{"formula": "C4Cl3CoO4Ge", "sg": "R3", "case": "at 2 GPa", "xc": "r²SCAN+D3(BJ)", "change in volume [%]": -11.99}
{"formula": "triclinic AgCu3Pb2Te6", "sg": "P1, triclinic", "xc": "LDA", "density of states within about 0.4 eV of the Fermi level [states/eV per atom]": 0.525}
{"formula": "Ba2MgSeO6", "sg": "Fm-3m", "xc": "r2SCAN", "volume [Å³/atom]": 13}
{"formula": "monoclinic MgO4Zn3", "sg": "Pm, monoclinic", "case": "+1.5% [001] uniaxial strain", "xc": "WC", "calculated band gap [eV]": 1.3, "measured": "Mg0.25Zn0.75O (alloy, wurtzite, P63mc): band gap 3.8 eV (film, 300 K, optical absorption)"}
{"formula": "monoclinic CaO3Te", "sg": "P21/c, monoclinic", "case": "cell parameters taken from SrTeO3", "xc": "r2SCAN", "mean distance to the nearest neighbour [Å]": 1.984, "mean distance from the Ca site to its 7 nearest neighbours [Å]": 2.579}
{"formula": "orthorhombic MgSb2Sn2", "sg": "Cmc21, orthorhombic", "xc": "PET-MAD-S 1.6 (machine-learned potential)", "volume [Å³/atom]": 29}
{"formula": "CeCoSb2", "sg": "P4/nmm", "case": "+1.6% biaxial strain in the (110) plane", "xc": "optB86b-vdW+SOC", "net magnetic moment [μB/atom]": 0.2}
{"formula": "trigonal AlO3Si", "sg": "P-31m, trigonal", "case": "+1% [1-100] uniaxial strain", "xc": "r2SCAN", "hole mass (harmonic mean over directions) [m_e]": 0.852, "energy relative to the unstrained cell [meV/atom]": 1.100, "uniaxial stress, positive in tension [GPa]": 3.265}